YAg2Si2 (space group No. 139) by hybrid DFT (HSE06) (remark: doubtful: it includes the strain energy of another functional's geometry) -> formation enthalpy -0.43 eV atom⁻¹
HfO2 (hafnia) (space group No. 31), under +2.25% shear between [100] and [010] by DFT (r2SCAN) -> low-frequency dielectric constant 20.5; vs lab value: HfO2 (phase not stated): static permittivity 25 (gate dielectric)
NiY2GeO6 (space group No. 148) by DFT (PBEsol) -> atomic volume 10.8 Å³/atom
Sc2Co3Ga (space group No. 166), at 10 GPa by DFT (PBEsol) -> electronic density of states near the Fermi level (within about 0.2 eV) 1.122 states/eV per atom
Pt4GeSi (space group P4/mmm) by r2SCAN-L -> electronic density of states near the Fermi level (within about 0.2 eV) 0.273 states/eV per atom
MgZrIrIn (space group No. 216) by PET-OMat-S (machine-learned potential) -> isotropic shear modulus μ (Hill approximation) 52.15 GPa, Young's modulus (Voigt–Reuss–Hill average) 137.8 GPa, elastic constant C11 157.1 GPa, elastic constant C12 114.3 GPa, elastic constant C44 93.22 GPa, Poisson's ratio (Voigt–Reuss–Hill average) 0.321
Mn2CoAl (space group No. 216) by WC (remark: doubtful: the run may have ended in a false, metastable or unconverged electronic or spin state) -> maximum site-projected spin moment 3.203 μB
CaMg2H6 (space group No. 123), (110) in-plane biaxial strain of +1.6% by DFT (r2SCAN) (remark: without LO-TO splitting) -> highest phonon wavenumber at q = 0 (without LO–TO splitting) 1685 cm^-1
Mg2Cd2SeTe3 (space group No. 42) by DFT (r2SCAN) -> vt (polycrystal) 1.763 km s⁻¹, θD from the mean sound velocity 184.7 K
SrZn3In (space group No. 107) by DFT (PBEsol) -> frequency of the lowest Γ-point optical mode (negative values denote imaginary frequencies) 39.16 cm^-1
LiCuGa2Se2S2 (space group No. 5), (010) in-plane biaxial strain of +1.2% by DFT (PBEsol) -> frequency of the lowest Γ-point optical mode (negative values denote imaginary frequencies) 70.80 cm^-1
Mg2PbSiSb4 (space group No. 82), (001) in-plane biaxial strain of -1.6% by LAK -> calculated band gap 0.39 eV
half-Heusler LiInGe (space group F-43m) by PET-OMAD-S (machine-learned potential) -> atomic volume 20.7 Å³/atom
K2NaInI4 (space group P2/m) by DFT (PBEsol) -> formation enthalpy -1.29 eV atom⁻¹
FeRh2In (space group No. 123), at 12 GPa by hybrid DFT (HSE06) -> atomic volume 14.2 Å³/atom
alpha-lithium iodate by M06-2X -> calculated band gap 8.43 eV; vs lab value: band gap 4.0 eV (room-temperature experimental gap)
CsInBr2 (space group C2/c) by PET-OMat-S (machine-learned potential) (remark: doubtful: it relaxed to a cell whose proportions differ from the given one's by over 8%) -> bulk modulus B0 7 GPa
SrBi2HfO6 (space group No. 146) by WC (remark: doubtful: it includes the strain energy of another functional's geometry) -> formation enthalpy -2.22 eV atom⁻¹
Ga6P2As3Sb (space group No. 115), (001) in-plane biaxial strain of +3% by DFT (LDA) (remark: without LO-TO splitting) -> highest phonon wavenumber at q = 0 (without LO–TO splitting) 342 cm^-1
Cd2ZnSe3 (space group No. 9) by MS2 (remark: doubtful: it includes the strain energy of another functional's geometry) -> formation enthalpy -0.60 eV atom⁻¹
SrInGaSe4 (space group No. 23) by MACE-MPA-0 (machine-learned potential) -> bulk modulus B0 28 GPa
K2PbO3 (potassium plumbate) (space group No. 36) by DFT (PBEsol) -> atomic volume 18.4 Å³/atom; vs lab value: K2PbO3 (P63/mcm): volume 15.87 Å³/atom (diffraction)
Sc3Y2GaN6 (space group No. 156) by r2SCAN+D3(BJ) -> formation enthalpy -1.67 eV atom⁻¹
PtTe5 (space group No. 65), at 4.5 GPa by rVV10 -> atomic volume 28.4 Å³/atom
Na3AgO2 (space group No. 72) by DFT (r2SCAN) -> low-frequency dielectric constant 6.9
monoclinic zinc molybdate, (100) in-plane biaxial strain of -4.5% by DFT (PBEsol) (remark: without LO-TO splitting) -> highest phonon wavenumber at q = 0 (without LO–TO splitting) 868 cm^-1; vs lab value: unstrained ZnMoO4 (P2/c): highest zone-centre phonon 878 cm⁻¹ (powder, FT-Raman)
CdHgSeTe (space group No. 6) by hybrid DFT (HSE06) -> atomic volume 32.2 Å³/atom
CsY2TlSe4 (space group No. 187), +0.5% uniaxial deformation along [0001] by HSE06+BSE -> BSE refractive index at 589 nm 2.815
Zr6Cr3IrPt2 (space group No. 65) by DFT (r2SCAN) -> electronic density of states near the Fermi level (within about 0.4 eV) 0.706 states/eV per atom, spin polarisation of the electronic states near the Fermi level -39.98 %, highest zone-center phonon frequency of the computed cell 224.3 cm^-1, maximum site-projected spin moment 1.861 μB, E_mix (ref. Zr2CrPt and Zr2CrIr, both P4/mmm) -1.542 meV per atom
BeCd2O3 (space group No. 44), -2.4% equibiaxial strain in (001), other strain components zero by DFT (r2SCAN) -> strain energy 12.54 meV per atom, mean in-plane stress σ∥ (positive = tensile) -7.147 GPa
Hf2AgCu (space group P4mm) by PET-MAD-S 1.6 (machine-learned potential) (remark: without LO-TO splitting) -> highest phonon wavenumber at q = 0 (without LO–TO splitting) 166 cm^-1
Ca3YLu2Ni6 (space group Cmmm) by DFT (PBEsol) -> frequency of the lowest Γ-point optical mode (negative values denote imaginary frequencies) 59.83 cm^-1